According to r2SCAN meta-GGA, Pb3STe2 (I4/mmm, tetragonal) (biaxially strained by -0.8% in the (001) plane) has an out-of-plane strain normal to (001) of 0.142 %.
According to DFT (PBE), a freestanding sheet of ZrTiS2Se2 has an E_vac − E_VBM of 5.64 eV.
According to DFT (PBEsol), NiCu3 (Cmme, orthorhombic) has a ΔEf of 0.05 eV/atom.
At the PBE+D3(BJ) level, rock-salt ZnO (Fm-3m) (remark: without LO-TO splitting) shows a highest optical phonon frequency at Γ of 235 cm^-1. Experiment gives ZnO (P63mc) a highest zone-centre phonon of 552 cm⁻¹ (the silent B1 mode, at 10 K, by inelastic neutron scattering, on a single crystal).